First-principles data

Crystal & Space group & Case & Theory & Remark & Result & observed \\
\hline
trigonal MgPdTeO₆ & P3̄1c, no. 163 & - & DFT-r2SCAN & - & volume 11.2 Å³/atom & - \\
triclinic MnGa₃Al₄O₁₂ & P1̄, no. 2 & - & r2SCAN+U & - & net moment 0.00 μB/atom & - \\
tetragonal Zn₉O₈F₂ & P4̄m2, no. 115 & - & DD-RSH-CAM with spin-orbit coupling & - & calculated excess of the least direct gap over the band gap by DD-RSH-CAM 0.00 eV & - \\
rhombohedral LiBiO₃(0001) surface & R3̄, no. 148 & slab: large & the study of adsorption in HSE06+D4 (starting from r2SCAN's structures) & - & adsorption energy of OH by HSE06+D4 2.47 eV & - \\
rhombohedral Mg₆Cu₇ & R3̄m, no. 166 & - & DFT-r2SCAN & - & bulk modulus 84 GPa & - \\
tetragonal CoRh₂Zn & P4/mmm, no. 123 & - & DFT-r2SCAN & - & largest atomic moment 2.45 μB; magnetisation 0.85 T; size of the spin polarisation at Fermi level 75 %; lead of parallel spins over the best other order 64 meV per magnetic atom & - \\
orthorhombic HoNiGe₃(111) surface & Cmmm, no. 65 & no spin & DFT-r2SCAN & - & surface energy 1.20 J/m2 & - \\
rhombohedral LiAc₃MnO₆ & R3̄c, no. 167 & - & r2SCAN0 & - & largest atomic moment 4.35 μB; magnetisation 0.00 T; lead of parallel spins over the best other order -1 meV per magnetic atom & - \\
monoclinic Nb₂TeSe₃I₄ & Cm, no. 8 & - & r2SCAN+rVV10 & - & net moment 0.00 μB/atom & - \\
bixbyite Ga₂O₃ & - & - & DFT-r2SCAN & - & density 6.26 g/cm³; energy above competing phases 34 meV/atom; cohesive energy 4.89 eV/atom & Ga2O3 (C2/m): cohesive energy = 4.94 eV per atom (heats of formation); Ga2O3 (corundum, R-3c): density = 6.44 g/cm³ (calculated from unit cell) \\
InAl4N5 & I-4 & - & DFT-HSE06 & - & calculated band gap 4.11 eV & Al0.8In0.2N (alloy, P63mc): band gap = 4.44 eV (film, in the basal plane, 300 K, spectroscopic ellipsometry) \\
K2NiF4-type Ca₂GeO₄(001) surface & - & - & r2SCAN+rVV10 & - & surface energy 1.16 J/m2 & - \\
rhombohedral Ca₃Cd₂As₂Se₂ & R3̄m, no. 166 & - & DFT-r2SCAN & - & electronic permittivity by r2SCAN 7.73 & - \\
rhombohedral AgIn₁₅Sn₁₆O₅₆ & R3̄, no. 148 & - & DFT-r2SCAN & - & energy of formation -1.72 eV/atom & - \\
triclinic ordered Ta₀.₅Nb₀.₅S₃ & P1̄, no. 2 & - & r2SCAN+rVV10 & - & net moment 0.00 μB/atom & - \\
monoclinic HgPdO₂ & P2₁/c, no. 14 & - & r2SCAN+rVV10 & - & bulk modulus 88 GPa & - \\
W2ReGa & P4/nmm & - & DFT-r2SCAN & - & volume 15.1 Å³/atom & - \\
rhombohedral CuSiAsS(011̄8) surface & R3m, no. 160 & - & DFT-r2SCAN & may be polar & surface energy 0.70 J/m2 & - \\
hexagonal Hf₆Sn₃C₄ & P6̄m2, no. 187 & - & DFT-PBEsol & - & shear modulus 97 GPa; Young's modulus 239 GPa & - \\
Sc19Ti13N32 & R32 & - & DFT-r2SCAN & - & energy of formation -2.09 eV/atom & - \\
NdTaO4 & P21/c & - & DFT-HSE06 & - & volume 13.2 Å³/atom & NdTaO4 (C2/c): volume = 13.06 Å³/atom (diffraction) \\
KCu5Si3 & Cmcm & - & DFT-PBEsol & - & shear modulus 44 GPa; Young's modulus 115 GPa & - \\
monoclinic Hf₃N₄ & C2/m, no. 12 & - & r2SCAN+rVV10 & - & shear modulus 133 GPa; Young's modulus 330 GPa & - \\
trigonal La₂Pd₂S & P3̄m1, no. 164 & - & DFT-r2SCAN & - & density 6.73 g/cm³; energy above competing phases 270 meV/atom; cohesive energy 5.02 eV/atom; states at Fermi level 0.36 per eV per atom & - \\